Simulation summary

Sc$_{3}$InGa$_{2}$N$_{6}$ (space group Pmmm) by DFT (PBEsol) -> polycrystalline shear modulus in the Voigt-Reuss-Hill approximation 133.5 GPa, VRH Young's modulus 328.8 GPa, ν (Hill average) 0.232, longitudinal acoustic velocity (polycrystalline average) 7.988 km s⁻¹, polycrystalline transverse sound velocity 4.722 km s⁻¹, θ$_{D}$ from the mean sound velocity 701.6 K
PtRh$_{3}$ (space group Pm-3m) by HSE06 hybrid DFT -> theoretical VBM–CBM gap 0.0 eV
MgSn3O4 (space group I4mm) by r2SCAN+rVV10 -> unit-cell edge length a 5.371 angstrom, c-axis length 9.312 angstrom, ρ 5.495 g cm⁻³, average nearest-neighbor distance 2.072 angstrom, mean bond length at the Sn site for 4-fold coordination 2.199 angstrom
BaCuInSn (space group R3m) by TM -> density of states within about 0.2 eV of the Fermi energy 0.531 states/eV per atom, mean magnitude of the group velocity on the Fermi surface 3.874 10⁵ m/s
CdSn$_{2}$ZnO$_{4}$ (space group Pm) by optB88-vdW -> hole effective mass (harmonic mean over directions) 0.661 m0
Hg4SSeTe2 (space group I-42m), +2.4% [110] uniaxial strain, lateral dimensions fixed by PET-OMat-S+D3(BJ) (machine-learned potential) (remark: without LO-TO splitting) -> top zone-centre optical mode 217 1/cm
Ti$_{2}$As (space group P4/nmm) by HSE06 hybrid DFT (remark: without LO-TO splitting) -> top zone-centre optical mode 406 1/cm
In$_{2}$TaNbO$_{8}$ (space group P2) by MACE-MPA-0 (machine-learned potential) -> θ$_{D}$ from the mean sound velocity 432.4 K
Sn$_{2}$SSe (space group Pmn2$_{1}$) by rVV10 -> highest Gamma-point phonon wavenumber of the calculated cell 241.9 1/cm
TaPt (space group Cmcm), (010) in-plane biaxial strain of -1.5% by PET-OMAD-S (machine-learned potential) (remark: without LO-TO splitting) -> top zone-centre optical mode 205 1/cm
Ti$_{2}$Au$_{2}$Cu$_{2}$InAl (space group P-4m2) by r2SCAN meta-GGA -> ρ 9.962 g cm⁻³, average nearest-neighbor distance 2.699 angstrom, unit-cell edge length a 4.449 angstrom, c-axis length 6.389 angstrom, average distance from the Au site to its 13 nearest neighbors 2.882 angstrom
ScIrCoIn (space group F-43m) by GAM -> V/N 16 Å³ per atom
Lu$_{4}$N$_{2}$O$_{3}$ (space group C2/m) by DFT (PBEsol) -> polycrystalline transverse sound velocity 2.608 km s⁻¹, θ$_{D}$ from the mean sound velocity 356.7 K
Pd (space group R-3m) by DFT (PBEsol) -> density of states within about 0.2 eV of the Fermi energy 2.242 states/eV per atom, mean magnitude of the group velocity on the Fermi surface 2.364 10⁵ m/s, polarization-averaged intraband plasma energy 6.064 eV, ω$_{p}$ (basal plane) 6.585 eV, c-axis unscreened plasma energy 4.857 eV, directionally averaged resistivity–mean free path product 4.631 10⁻¹⁶ Ω m² [measured: Pd (Fm-3m): plasma energy 5.46 eV (Drude fit by eye to infrared optical constants), plasma energy 6.5 eV (crystalline, Drude fit)]
BaO (space group P6$_{3}$/mmc) by rigid-ion Morse (force field) (remark: without LO-TO splitting) -> top zone-centre optical mode 364 1/cm [measured: BaO (Fm-3m): highest zone-centre phonon 146 cm⁻¹ (infrared TO mode)]
Cu2As (space group Fm-3m), on the lattice of Rh2As by HSE06 hybrid DFT (remark: without LO-TO splitting) -> top zone-centre optical mode 209 1/cm